Simulation summary

Compound, Symmetry, System, Method, Remark, Result, measured
ScTiNbAu intermetallic, P4mm, -, PET-OMat-S (machine-learned potential), -, lowest optical phonon at the zone centre (negative if imaginary) 101.6 cm⁻¹, -
TiTaCN, P31m, on the lattice of VTaCN, r2SCAN meta-GGA, -, density of states within about 0.4 eV of the Fermi level 0.380 states/eV per atom, -
scandium gallium carbide (Sc6Ga2C), Fm-3m, on the lattice of Sc6Ga2O, HSE06 hybrid DFT, "doubtful: the average over energy may be far from the value at the Fermi level itself, and can even change the other way", density of states within about 0.2 eV of the Fermi level 0.612 states/eV per atom, -
barium copper aluminum silicide (BaCuAlSi2), I-4m2, -, vdW-DF3-opt1, -, volume 20 Å³/atom, -
Ba2Nb2Se2OF2, I4/mmm, -, MACE-MPA-0 (machine-learned potential), -, lowest optical phonon at the zone centre (negative if imaginary) -83.98 cm⁻¹, -
hexagonal HgO, -, +4.5% biaxial strain in the (11-20) plane, r²SCAN+D3(BJ), doubtful, calculated smallest direct gap 1.900 eV, -
yttrium niobium oxide (YNbO4), P2/c, -, r2SCAN meta-GGA, -, mean electron effective mass 1.99 m_e, -
potassium sodium sulfide (KNa3S2), P-4m2, -, HLE16, -, mean electronic relative permittivity 2.626; long-wavelength refractive index (mean over directions) 1.621; birefringence (extraordinary less ordinary index) 0.003, -
MgCdSi2Sb4, I-4, -, HSE12s, -, calculated band gap 1.3 eV, -
sodium nitride (NaN3), I4/mcm, -, optPBE-vdW, -, mean electron effective mass 1.02 m_e, -
AgSbSn, Pmc21, -, GGA-PBEsol, -, "density of states within about 0.4 eV of the Fermi level 0.393 states/eV per atom; highest zone-centre vibration of the computed cell 122.1 cm⁻¹; Drude plasma energy (mean over directions) 6.530 eV; resistivity times mean free path, ρλ (mean over directions) 12.23 10⁻¹⁶ Ω m²", -
silver indium gallium oxide (Ag2InGaO4), Pnnm, -, r2SCAN meta-GGA, -, volume 13 Å³/atom, -
L12 Ni3Sn, Pm-3m, -, PET-OMat-S (machine-learned potential), without LO-TO splitting, highest zone-center phonon frequency 251 cm-1, -
Sc2SeTe, R3m, -, optPBE-vdW, -, volume 24 Å³/atom, -
strontium platinum oxide (SrPtO3), Cmcm, -, r²SCAN+D3(BJ), -, formation energy -1.8 eV/atom, -
AlH3, R-3c, -, r2SCAN meta-GGA, -, elastic constant C44 60.63 GPa; Poisson's ratio (Hill average) 0.048; longitudinal speed of sound in a polycrystal 8.329 km/s; transverse speed of sound in a polycrystal 5.739 km/s; elastic Debye temperature 919.6 K, -
HfIrCuIn intermetallic, F-43m, -, GGA-PBEsol, -, bulk modulus 176 GPa, -
Zr2CrN, P-3m1, -, rMGGAC, -, density of states within about 0.4 eV of the Fermi level 0.527 states/eV per atom; largest spin moment on one atom 3.089 μB, -
monoclinic NiP2, -, +1.5% biaxial strain in the (010) plane, r2SCAN meta-GGA, -, volume 15 Å³/atom, unstrained NiP2 (C2/c): volume 14.59 Å³/atom (diffraction)
LaRuIrGa2 intermetallic, I-4m2, -, r2SCAN meta-GGA, -, phonon-limited resistivity at 300 K 51 μΩ cm, -
Ti2V3Fe intermetallic, R-3m, -, r2SCAN meta-GGA, without LO-TO splitting, highest zone-center phonon frequency 395 cm-1, -
palladium fluoride (PdF3), R-3c, -, r2SCAN meta-GGA, -, density of states within about 0.2 eV of the Fermi level 0.562 states/eV per atom, -
magnesium zinc selenide (MgZn2Se3), I-4m2, -1% biaxial strain in the (001) plane, WC, -, "energy relative to the unstrained cell 1.197 meV/atom; mean in-plane stress, positive in tension -0.674 GPa", -
Ba2Ca2Ag4As3P, Cm, -, HISS+SOC, -, volume 25 Å³/atom, -
gold niobium telluride (Au3NbTe4), P-43m, -1% biaxial strain in the (110) plane, GGA-PBEsol, -, lowest optical phonon at the zone centre (negative if imaginary) 36.81 cm⁻¹, -
gold chromium oxide (Au2CrO2), P-3m1, -0.5% biaxial strain in the (0001) plane, r2SCAN meta-GGA, doubtful, density of states within about 0.2 eV of the Fermi level 0.367 states/eV per atom, -
InGaSTe2, Cc, -, PET-OMat-S (machine-learned potential), -, formation energy -0.4 eV/atom, -
CsZnI3, Cmc21, at 6 GPa, r2SCAN meta-GGA, -, lattice constant a 8.056 Å; lattice constant b 13.04 Å; lattice constant c 6.417 Å; density 5.703 g/cm³; mean distance to the nearest neighbour 2.768 Å; shortest distance from Zn to its first shell of neighbours 2.532 Å, -
Mn2PtNi9 intermetallic, P-3m1, -, HSE06 hybrid DFT, -, calculated band gap 0.0 eV, -
Rb4AuCl3, Cmmm, -, WC, doubtful, mean electron effective mass 0.91 m_e, -
tetragonal PdO, P42/mmc, -, GGA-PBEsol, without LO-TO splitting, highest zone-center phonon frequency 601 cm-1, "highest zone-centre phonon 651 cm⁻¹ (B1g, highest of Raman-active modes only, Raman scattering)"
zinc lead oxide (Zn2PbO4), Fd-3m, -, OFR2, -, volume 12 Å³/atom, -